Calculated properties

1. 0.5 µm of (GeSi)(Si), doped to 2e15 cm⁻³: VASP (PBE) (remark: an upper limit) log10 tunneling leakage at breakdown -20 A/cm²
2. Si: the Si(001) surface with 2 N, 1 O and 1 H added, and 1 Si removed, structure b33868: our DFT code (PBEsol) relative energy (starting structure = 0) 0.80 eV
3. NaLa₈H₈S₆ (R3̄m): DFT-r2SCAN E_hull (compound itself excluded from the hull) 18 meV per atom, N(EF) 0.10 per eV per atom
4. ThAuAs (Pnma): r2SCAN+rVV10 net magnetization 0.00 μB/atom
5. CsCl-type MgAu: DFT-r2SCAN mass density 10.50 g/cc, E_hull (compound itself excluded from the hull) -52 meV per atom, atomization energy per atom 3.18 eV/atom, N(EF) 0.27 per eV per atom
6. TaOF₃ (Cmcm): DFT-r2SCAN E_form -3.42 eV/atom
7. Ti₃GaC₂ MAX phase: DFT-r2SCAN net magnetization 0.00 μB/atom
8. Hf₅GaSn₃ (P6₃/mcm): DFT-r2SCAN net magnetization 0.00 μB/atom
9. LaNiGa₂(131) (Cmmm): RPBE hydrogen adsorption energy calculated with the RPBE functional -0.39 eV, oxygen adsorption energy calculated with the RPBE functional -1.78 eV, RPBE adsorption energy of H relative to that of O 1.39 eV
10. LiSiBO₄ (R3), neutral missing silicon atom (v_Si), under silicon-rich conditions: DFT-r2SCAN defect formation enthalpy ΔHf 12.76 eV
11. MoPoO₆ (R3̄): r2SCAN+U calculated band gap Eg 0.95 eV
12. YCl₃ (Cmcm): DFT-HSE06 calculated band gap Eg 4.84 eV
13. Ba₃P₂ (R3̄c), hydrogen at an interstitial site (Hᵢ): the study of a defect (r2SCAN+rVV10, against HSE06's band edges) defect formation enthalpy at mid-gap EF under the growth conditions most favourable to the defect 0.99 eV
14. HfO₂:Sn with a 3-fold VO beside the dopant (Δμ(O) = −2 eV): VASP (PBEsol, Makov-Payne) trap depth Et for the first electron 1.80 eV, optical trap energy of the first electron 3.15 eV, EB 0.393 eV
15. HgV2O6 (C2/m): r2SCAN+rVV10 E_form -2.10 eV/atom
16. IrTaO₄ (P2₁2₁2): DFT-r2SCAN atomic volume 11.0 Å^3/atom
17. In2O3: In2O3 with 3 O and 1 H added, in charge state −1, structure c33838: our DFT code (PBEsol) relative energy (starting structure = 0) -0.10 eV
18. PdSnF₈ (C2): rev-vdW-DF2 mass density 4.80 g/cc, E_hull (compound itself excluded from the hull) 31 meV per atom
19. BaBr₂ (Pbca): DFT-r2SCAN net magnetization 0.00 μB/atom
20. Ti5Sn3C3 (R3m): DFT-r2SCAN mass density 6.34 g/cc, E_hull (compound itself excluded from the hull) 59 meV per atom, atomization energy per atom 5.81 eV/atom, N(EF) 0.40 per eV per atom
21. La2ON (R-3m): DFT-r2SCAN mass density 7.19 g/cc, atomization energy per atom 6.25 eV/atom, N(EF) 0.30 per eV per atom
22. PdTl₂(211) (I4/mcm): r2SCAN+rVV10 specific surface energy 0.75 J/m²
23. NV⁻ center in 3C-SiC with C at a back site under (−1.3, −2, 0)% strain: PBE spin-spin tensor D 2214 MHz, zero-field splitting parameter E 445 MHz
24. purple plague (AuAl₂) (Fm3̄m), (331) slab: DFT-PBE work function Φ 4.40 eV
25. BaHo₂BeO₅ (P4/mbm): DFT-HSE06 (remark: 4f levels left out) calculated band gap Eg 4.17 eV
26. AlSi₃₈BC₃₈N₂ (Pm), scandium on the silicon site (Sc_Si): DFT-r2SCAN room-temperature linewidth of the acceptor emission band 0.38 eV, HR factor of the defect 3.3
27. MgWN2 (P63/mmc): DFT-r2SCAN net magnetization 0.00 μB/atom
28. ZnSb₂O₄ (P4₂/mbc): r2SCAN+D4 net magnetization 0.00 μB/atom
29. NaBiO₃ (R3c): r2SCAN+U atomic volume 13.2 Å^3/atom [measured: NaBiO3 (R-3): volume = 14.31 Å³/atom (diffraction)]
30. Th2Pd2In (P4/mbm), (201) surface: DFT-r2SCAN r²SCAN adsorption energy E_ads of molecularly adsorbed CH₄ -0.21 eV, r²SCAN co-adsorption energy of adjacent CH₄ fragments -0.51 eV
31. KLuCdTe3 (Cmcm): r2SCAN+rVV10 net magnetization 0.00 μB/atom
32. NiSbTe(100) (P2₁3): learned potential, on a structure that it relaxed and DFT didn't adsorption energy of atomic carbon with the structure optimized and evaluated by a machine-learning potential 4.21 eV, CH₃ adsorption energy from relaxation with a machine-learned potential 0.62 eV, MLP-predicted Ead of C minus that of CH₃ on the MLP-relaxed structure 3.59 eV